First-principles data

We ran EAM (force field) on TiCu4 [I4/m] and found that its V/N is 13 Å³/atom.
We ran DFT-r2SCAN on Ta9MoNb2C6 [P3m1] (pair arrangement: intermediate) and found that its near-Fermi-level density of states (DOS, window half-width ≈ 0.4 eV) is 0.301 states/eV per atom.
When a neutral O vacancy (site 2 of 2) in La3LuO6 [R-3] (40-atom cell, from the pure elements) is calculated with DFT-r2SCAN, the formation energy is 6.9 eV.
We ran DFT-r2SCAN on the MoCo2Al (110) surface [Fm-3m] (slab thickness = 4.1 Å) (remark: doubtful) and found that its near-Fermi-level density of states (DOS, window half-width ≈ 0.2 eV) is 0.552 states/eV per atom.
When W substituting for Ti in ScTiIrCo [F-43m] (1 in 8) is calculated with PBEsol+DMFT, the largest local d moment surviving at long times in the paramagnet is 0.741 Bohr magnetons and the max. d-shell μ_inst is 1.595 Bohr magnetons.
We ran DFT-HSE06 on neutral Al on the Mo site (site 3 of 3) in Mo3Cu4Al4 [Cm] (33-atom supercell) and found that its near-Fermi-level density of states (DOS, window half-width ≈ 0.4 eV) is 0.369 states/eV per atom.
When ordered Cd0.8Hg0.2S0.2Se0.8 [Imm2] is calculated with BLYP, the electron effective mass is 0.05 mₑ.
When a neutral Ag vacancy defect (next to 6 Ag and 6 Al) in Ag5Al4 [I4/mmm] (supercell of 27 atoms, under aluminum-rich conditions) is calculated with r²SCAN+D3(BJ), the formation energy is 0.7 eV.
We ran HSEsol on Si2GeO6 [C2] (remark: doubtful: it includes the strain energy of another functional's geometry) and found that its mixing enthalpy with respect to P3221 SiO2 and P3221 GeO2 is 7.250 meV atom⁻¹.
When the Hf2Mn3Ga (10-10) surface [P63/mmc] (slab thickness = 12.7 Å) is calculated with r²SCAN+rVV10, the net magnetic moment μ is 1.4 μB/atom.
When a neutral interstitial B atom in ordered Ta0.5Nb0.5W2Mo [P-4m2] (32-atom supercell) is calculated with HISS, the near-Fermi-level density of states (DOS, window half-width ≈ 0.4 eV) is 0.331 states/eV per atom.
When vanadium replacing Si in K2NiF4-type Ca2SiO4 (substitution level 1/9) is calculated with DFT-PBEsol, the total spin magnetic moment of the cell is 1 Bohr magnetons and the largest atomic spin magnetic moment is 0.777 Bohr magnetons.
We ran rMS-RPBEl on Bi replacing Se in a sheet of Th2S2SeH2 (substitution level 1/4) (remark: doubtful: it includes the strain energy of another functional's geometry) and found that its substitution energy E_sub is 3.7 eV.
When a neutral Ga vacancy defect (site 6 of 7) in Ga7PSb6 [P1] (28-atom supercell) is calculated with PBEsol+D3(BJ), the calculated electronic gap between occupied and empty levels is 0.000 eV.
We ran DFT-r2SCAN on ordered FeSbSe0.5S0.5 [P-1] and found that its mixing enthalpy with respect to P21/c FeSbSe and P21/c FeSbS is 9.901 meV atom⁻¹.
When Y3Ni8Ag [R3m] is calculated with DFT-HSE06, the near-Fermi-level density of states (DOS, window half-width ≈ 0.4 eV) is 0.518 states/eV per atom.
When the Ba2Al (10-10) surface [P-62m] (slab thickness = 22.7 Å) is calculated with DFT-r2SCAN, the calculated bandgap is 0.0 eV.
We ran DFT-HSE06 on S replacing O (3-fold site) in M-fergusonite LuNbO4 (substitution level 1/16) and found that its calculated widest DOS gap near the Fermi level E_F is 3.822 eV and its calculated electronic gap between occupied and empty levels is 3.822 eV.
We ran DFT-PBEsol on the TiMnAl2 (110) surface [P4/mmm] (slab thickness = 7.8 Å) (remark: doubtful) and found that its E_surf is 2.0 J/m^2.
As measured, undoped MgTe (β, wurtzite, P63mc) has a band gap of 3.49 eV (direct). We ran DFT-HSE06 on Si replacing Te in wurtzite MgTe (substitution level 1/18) (remark: doubtful: the run may have ended in a false, metastable or unconverged electronic or spin state) and found that its calculated widest DOS gap near the Fermi level E_F is 1.396 eV and its calculated electronic gap between occupied and empty levels is 0.000 eV.
When a neutral Cd vacancy defect (6-fold site) in CdZnSiO4 [Cm] (28-atom supercell) is calculated with DFT-HSE06, the calculated widest DOS gap near the Fermi level E_F is 2.893 eV, the calculated electronic gap between occupied and empty levels is 0.000 eV and the largest atomic spin magnetic moment is 0.340 Bohr magnetons.
In the lab, BaAg2 (Imma) shows a volume of 27.99 Å³/atom (293 K, diffraction). We ran DFT-PBEsol on BaAg2 [P6/mmm] and found that its V/N is 28 Å³/atom.
When a (101) film of WRh3Al2 (film thickness ca. 11 Å, Miller indices {301} in the underlying tetragonal lattice, Ga substitution at the outermost Al positions) is calculated with DFT-r2SCAN, the calculated bandgap is 0.0 eV.
When the Cu2SnS3 (100) surface [Cmc21] (slab thickness = 17.0 Å) is calculated with PBEsol+U (remark: doubtful: it includes the strain energy of another functional's geometry), the E_surf is 0.3 J/m^2.